Experimentally, WSi2 (I4/mmm) has a volume of 13.48 Å³/atom (diffraction). At the GGA-PBE level, hexagonal WSi2 [P6222] shows a volume of 13.6 Å^3/atom.